Calculated properties

Crystal  Space group  Case  Functional  Remark  Result  measured
V₅Se₄  I4/m  -  DFT-r2SCAN  -  unit-cell parameter a 9.275 angstrom; unit-cell edge length c 3.339 angstrom; calculated density 6.598 g/cc; average distance from each atom to its closest neighbor 2.484 angstrom; shortest bond length from V to its first coordination sphere 2.465 angstrom; longest V bond length in the first coordination shell 2.669 angstrom  -
Cd8Mg2SeSTe8  P1  at 3 GPa  DFT-r2SCAN  -  unit-cell parameter a 7.707 angstrom; lattice parameter b 8.933 angstrom; unit-cell edge length c 9.888 angstrom; calculated density 5.557 g/cc; average distance from each atom to its closest neighbor 2.659 angstrom; shortest bond length from Se to its first coordination sphere 2.512 angstrom  -
Fe₃Pd₄  C2/m  -  DFT-r2SCAN  -  unit-cell parameter a 8.718 angstrom; lattice parameter b 3.831 angstrom; unit-cell edge length c 5.861 angstrom; calculated density 10.09 g/cc; average distance from each atom to its closest neighbor 2.585 angstrom; β (conventional cell) 94.38 degrees  -
In₅GaAl₂Sb₈  Cm  ε_biax = +1% in the (001) plane  DFT-PBEsol  -  unit-cell parameter a 12.96 angstrom; lattice parameter b 10.81 angstrom; unit-cell edge length c 6.679 angstrom; calculated density 6.758 g/cc; average distance from each atom to its closest neighbor 2.919 angstrom; shortest bond length from Ga to its first coordination sphere 2.895 angstrom  -
In₂GaS  Cmcm  ε_biax = -3% in the (010) plane  DFT-r2SCAN  -  unit-cell parameter a 4.020 angstrom; lattice parameter b 22.18 angstrom; unit-cell edge length c 3.919 angstrom; calculated density 6.301 g/cc; average distance from each atom to its closest neighbor 2.754 angstrom; shortest bond length from S to its first coordination sphere 2.688 angstrom  -
MoRu₁₂  Im3̄  -  DFT-r2SCAN  -  unit-cell parameter a 7.175 angstrom; calculated density 11.77 g/cc; average distance from each atom to its closest neighbor 2.591 angstrom; shortest bond length from Mo to its first coordination sphere 2.657 angstrom; longest Mo bond length in the first coordination shell 2.657 angstrom  -
KTlCdSnTe₄  I222  -  DFT-r2SCAN  -  unit-cell parameter a 7.345 angstrom; lattice parameter b 8.618 angstrom; unit-cell edge length c 8.693 angstrom; calculated density 5.946 g/cc; average distance from each atom to its closest neighbor 3.012 angstrom  -
EuGe2-type BaSi₂  -  -  DFT-r2SCAN  -  unit-cell parameter a 4.053 angstrom; unit-cell edge length c 5.376 angstrom; calculated density 4.200 g/cc; average distance from each atom to its closest neighbor 2.730 angstrom; shortest bond length from Ba to its first coordination sphere 3.313 angstrom; longest Ba bond length in the first coordination shell 3.313 angstrom  a = 4.065, c = 5.347 Å (polycrystal, powder XRD), density = 4.26 g/cm³ (high-pressure form, EuGe2 type)
Ga₄Al₄Sb₅As₃  P3m1  ε_biax = -2.25% in the (112̄0) plane  DFT-r2SCAN  -  unit-cell parameter a 4.160 angstrom; unit-cell edge length c 27.18 angstrom; calculated density 4.885 g/cc; average distance from each atom to its closest neighbor 2.528 angstrom; shortest bond length from As to its first coordination sphere 2.438 angstrom; longest As bond length in the first coordination shell 2.542 angstrom  -
In₇GaSe₄S₄  P3m1  -  r2SCAN+D3(BJ)  -  unit-cell parameter a 3.907 angstrom; unit-cell edge length c 33.12 angstrom; calculated density 4.998 g/cc; average distance from each atom to its closest neighbor 2.562 angstrom; shortest bond length from Ga to its first coordination sphere 2.437 angstrom; longest Ga bond length in the first coordination shell 2.616 angstrom  -
Co₃GeSi  Cmcm  NM calculation  DFT-PBEsol  -  unit-cell parameter a 2.802 angstrom; lattice parameter b 11.60 angstrom; unit-cell edge length c 7.134 angstrom; calculated density 7.946 g/cc; average distance from each atom to its closest neighbor 2.288 angstrom  -
Ir₆Zn₃Al₂Ga  Cmmm  -  DFT-r2SCAN  -  unit-cell parameter a 4.238 angstrom; lattice parameter b 12.72 angstrom; unit-cell edge length c 6.012 angstrom; calculated density 15.10 g/cc; average distance from each atom to its closest neighbor 2.583 angstrom  -
Sr2Mn3Sb2O2  I4/mmm  spins ferromagnetic  DFT-r2SCAN  -  unit-cell parameter a 4.231 angstrom; unit-cell edge length c 20.31 angstrom; calculated density 5.624 g/cc; average distance from each atom to its closest neighbor 2.525 angstrom  Sr2Mn3Sb2O2 (I4/mmm): a = 4.262 Å
Br  P2₁/c  -  rev-vdW-DF2  doubtful  unit-cell parameter a 4.134 angstrom; lattice parameter b 4.138 angstrom; β (conventional cell) 117.5 degrees  -
MnFe₃Al₂  Cmmm  -  DFT-PBEsol  -  unit-cell parameter a 4.006 angstrom; lattice parameter b 11.96 angstrom; unit-cell edge length c 2.799 angstrom; calculated density 6.845 g/cc; average distance from each atom to its closest neighbor 2.407 angstrom; shortest bond length from Mn to its first coordination sphere 2.379 angstrom  -
In₂AlSe₄  I4̄  -  DFT-r2SCAN  -  unit-cell parameter a 6.134 angstrom; unit-cell edge length c 10.91 angstrom; calculated density 4.631 g/cc; average distance from each atom to its closest neighbor 2.489 angstrom; shortest bond length from In to its first coordination sphere 2.609 angstrom; longest In bond length in the first coordination shell 2.827 angstrom  -
FeCo₂Se₄  C2/m  -  DFT-r2SCAN  -  unit-cell parameter a 12.51 angstrom; lattice parameter b 3.553 angstrom; unit-cell edge length c 6.173 angstrom; calculated density 6.743 g/cc; average distance from each atom to its closest neighbor 2.392 angstrom; β (conventional cell) 118.5 degrees  -
Ge₃SeTe₂  Pmmn  +1.2% uniaxial strain parallel to [100]  DFT-r2SCAN  -  unit-cell parameter a 4.206 angstrom; lattice parameter b 12.38 angstrom; unit-cell edge length c 6.000 angstrom; calculated density 5.869 g/cc; average distance from each atom to its closest neighbor 2.752 angstrom; shortest bond length from Te to its first coordination sphere 2.866 angstrom  -
RuIr  Pmma  -  DFT-r2SCAN  -  unit-cell parameter a 4.329 angstrom; lattice parameter b 2.721 angstrom; unit-cell edge length c 4.726 angstrom; calculated density 17.50 g/cc; average distance from each atom to its closest neighbor 2.672 angstrom  -
YFe3B4O12  R32  at 16 GPa  DFT-HSE06  -  unit-cell parameter a 9.395 angstrom; unit-cell edge length c 7.214 angstrom; calculated density 4.441 g/cc; average distance from each atom to its closest neighbor 1.485 angstrom; mean bond length between the Fe site and its 6 nearest neighbours 1.957 angstrom  -
wurtzite-stannite Cu2HgGeS4  Pmn21  at 12 GPa  DFT-HSE06  -  unit-cell parameter a 7.438 angstrom; lattice parameter b 6.254 angstrom; unit-cell edge length c 6.122 angstrom; calculated density 6.164 g/cc; average distance from each atom to its closest neighbor 2.216 angstrom; shortest bond length from Ge to its first coordination sphere 2.171 angstrom  Cu2HgGeS4 (Pmn21): a = 7.688, b = 6.556, c = 6.314 Å (X-ray powder diffraction, on the paper's own axes); Cu2HgGeS4 (high-temperature orthorhombic, Pmn21) at ambient pressure: density = 5.5185 g/cm³ (calculated from X-ray cell)
C₁₃H₁₀N₄O₅  C2  -  r2SCAN+D3(BJ)  -  unit-cell parameter a 20.42 angstrom; lattice parameter b 4.721 angstrom; unit-cell edge length c 6.635 angstrom; calculated density 1.648 g/cc; average distance from each atom to its closest neighbor 1.148 angstrom; β (conventional cell) 107.8 degrees  a = 20.95, b = 4.712, c = 6.715 Å (single crystal, single-crystal X-ray diffraction, on the paper's own axes)
TiCo5  Cm  +0.75% biaxial strain in the (010) plane  DFT-PBEsol  -  unit-cell parameter a 9.183 angstrom; lattice parameter b 2.520 angstrom; unit-cell edge length c 5.915 angstrom; calculated density 8.613 g/cc; average distance from each atom to its closest neighbor 2.423 angstrom; shortest bond length from Ti to its first coordination sphere 2.453 angstrom  -
ordered HgS₀.₆Se₀.₄  Cm  +1.6% uniaxial strain parallel to [010]  DFT-r2SCAN  -  unit-cell parameter a 14.16 angstrom; lattice parameter b 4.340 angstrom; unit-cell edge length c 10.42 angstrom; calculated density 7.559 g/cc; average distance from each atom to its closest neighbor 2.591 angstrom; shortest bond length from Hg to its first coordination sphere 2.565 angstrom  -